Task: estimate the r²SCAN result for MoMnIr₆ (space group P6̄m2, #187).
Answer: largest atomic moment 3.52 μB, magnetisation 0.00 T, size of the spin polarisation at Fermi level 0.00 % and lead of parallel spins over the best other order -107 meV per magnetic atom

Task: estimate the r2SCAN+U result for HoCr₂O₅ (space group P1̄, #2).
Answer: shear modulus 79 GPa and Young's modulus 204 GPa

Q: What does HSE give for vanadium dioxide (space group Cmcm, #63)?
A: The volume is 11.9 Å³/atom.
Measurements on VO2 (P21/c) find a volume of 9.79 Å³/atom (diffraction).

Task: estimate the PBEsol+DMFT at 600 K with a fixed double counting result for Cr₂FeP₃ (space group P2₁/c, #14) (double counting: fixed, bands: pbesol, kelvin: 600).
Answer: magnetic ions' share of the states at the poorer edge of the gap by DMFT, taken as 0 if there is no gap or a wide band sets it 0.00 %